compound & symmetry & case & method & remark & result & experiment \\
\hline
monoclinic MnCoO4 & C2/m & - & optB86b-vdW & doubtful & density of states within about 0.2 eV of the Fermi energy 0.459 states/eV per atom; electron spin polarization in an energy window around EF 93.25 %; largest local spin magnetic moment μ_spin 2.636 μ_B & - \\
tetragonal HfAlC2 & P4/mmm & - & PBEsol+SOC & - & density of states within about 0.4 eV of the Fermi energy 0.516 states/eV per atom & - \\
monoclinic KBr2 & C2/m & (0 1 0) surface, 7.4 Å film & vdW-DF-cx & - & EA 3.62 eV & - \\
D024 TiPd3 & P63/mmc & Pt substituting for Ti (site 1 of 2), 1 in 12 & DFT-PBEsol & doubtful & energy of substitution 2.66 eV & - \\
orthorhombic lead palladium oxide & Imma & - & optB88-vdW & - & density of states within about 0.4 eV of the Fermi energy 0.106 states/eV per atom & - \\
antiperovskite Ca3SnO & Pm-3m & In substituting for Ca, 1 in 21 & DFT-r2SCAN & - & unit cell dimension a 4.822 Å; avg. dopant–NN distance (2 neighbors) 2.621 Å; relative change in mean atomic volume 0.281 % & - \\
tetragonal Cs2IrCl4Br2 & I4/mmm & (1 0 1) surface, 11.9 Å film & DFT-r2SCAN & - & γ_surf 0.08 J/m² & - \\
K2NaCuF6 elpasolite & - & - & DFT-PBEsol & not the ground state & ΔHf -2.29 eV/atom & - \\
ilmenite-type lithium metaniobate & R-3 & substitutional Ru on the Nb site (Ru_Nb), 1 in 8 & HSEsol & - & calculated largest eigenvalue gap in the neighborhood of the Fermi level 3.036 eV; calculated ε(lowest unoccupied) − ε(highest occupied) 3.036 eV; net spin magnetic moment per cell 3 μ_B; largest local spin magnetic moment μ_spin 1.696 μ_B & undoped LiNbO3 (R3c): optical gap 3.83 eV (optical absorption) \\
Au2Ag & Pnma & - & WC & - & density of states within about 0.4 eV of the Fermi energy 0.277 states/eV per atom & - \\
rhombohedral Ni3CuS8 & R-3 & substitutional Zn on the Ni site (Zn_Ni), 1 in 6 & MACE-MPA-0 (machine-learned potential) & - & energy of substitution -0.18 eV & - \\
monoclinic RbHgF2Br & P21/m & (0 1 0) surface, 9.7 Å film & DFT-HSE06 & - & calculated energy gap 3.81 eV & - \\
tetragonal sodium tetrathiotantalate & I-42m & - & DFT-r2SCAN & - & electron effective mass m* 1.13 m_e & - \\
Cr3Si-type Ti3Pt & - & substitutional Al on the Ti site (Al_Ti), 1 in 24 & MS1 & doubtful: it includes the strain energy of another functional's geometry & energy of substitution -0.14 eV & - \\
orthorhombic B2NP & Pmn21 & (1 0 0) surface, 10.0 Å film & DFT-PBEsol & - & γ_surf 0.20 J/m² & - \\
La2InGa & P4/mmm & (110) surface, 8.0 Å film & MS-PBEl & - & density of states within about 0.2 eV of the Fermi energy 1.053 states/eV per atom & - \\
trigonal Rh7Co2 & P-31m & neutral Co vacancy defect (Vac_Co), 27-atom cell & HSEsol & not the ground state & density of states within about 0.4 eV of the Fermi energy 0.773 states/eV per atom; electron spin polarization in an energy window around EF -11.48 %; net spin magnetic moment per cell 26.09 μ_B; largest local spin magnetic moment μ_spin 2.477 μ_B & - \\
Pt2CuAl3 & P-4m2 & Pb substituting for Al (next to 4 Pt), 1 in 12 & DFT-r2SCAN & - & energy of substitution 2.02 eV & - \\
β-diplutonium trioxide & - & neutral Pu vacancy defect (Vac_Pu), 30-atom cell & DFT-PBEsol & - & average outward displacement of the defect's nearest neighbors 0.270 Å; maximum atomic displacement in the host lattice 0.843 Å & - \\
MgCd3Hg3S7 & P1 & Cu substituting for Cd (site 1 of 3), 1 in 6 & DFT (LDA) & doubtful: it includes the strain energy of another functional's geometry & energy of substitution 1.46 eV & - \\
monoclinic Ca2Pt6Pd2P & Cm & substitutional Au on the Pt site (Au_Pt) (8-fold site), 1 in 18 & DFT-r2SCAN & - & unit cell dimension a 5.365 Å; b 17.40 Å; lattice parameter c 4.258 Å; avg. dopant–NN distance (8 neighbors) 2.729 Å; relative change in mean atomic volume 0.449 % & - \\
orthorhombic tungsten hemicarbide & Pbcn & substitutional P on the C site (P_C), 12.5% P & r²SCAN-L & - & density of states within about 0.4 eV of the Fermi energy 0.517 states/eV per atom & - \\
HfZr2TiN4 & C2/m & (010) surface, 6.3 Å film & PET-MAD-S 1.6 (machine-learned potential) & - & γ_surf 2.84 J/m² & - \\
orthorhombic SrCaZr2N4 & Imma & - & r²SCAN-L & - & density of states within about 0.4 eV of the Fermi energy 0.170 states/eV per atom & - \\